{"formula": "Cl4CuFe", "sg": "No. 65", "xc": "PBEsol", "lattice constant a [Å]": 7.921, "lattice constant b [Å]": 8.814, "lattice constant c [Å]": 3.463, "density [g/cm³]": 3.587, "mean distance to the nearest neighbour [Å]": 2.355}
{"formula": "Sr4SeS3", "sg": "Pm-3m", "xc": "GW (G0W0@PBEsol)", "computed band gap [eV]": 3.65}
{"formula": "Cu", "sg": "Fm-3m", "experiment": "volume = 11.81 Å³/atom (diffraction)", "xc": "PBEsol", "volume [Å³ per atom]": 11.4}
{"formula": "Al2Co5Cu", "sg": "No. 156", "xc": "PET-OMat-S (machine-learned potential)", "bulk modulus [GPa]": 154}
{"formula": "B2CoFe", "sg": "No. 31", "case": "under uniaxial strain of +3% in the [010] direction", "xc": "PBEsol", "longest distance from Fe to its first shell of neighbours [Å]": 2.151, "mean transverse strain [%]": -0.970}
{"formula": "AlNiO4Sr", "sg": "No. 5", "xc": "PBE+U", "magnetic moment [μB per atom]": 0.00}
{"formula": "AlB2N3", "sg": "No. 63", "case": "external pressure of 4 GPa", "xc": "HSE06@PBE", "computed band gap [eV]": 4.09}
{"formula": "AgInO6Zr2", "sg": "No. 121", "xc": "PBE", "electron effective mass [electron masses]": 0.31}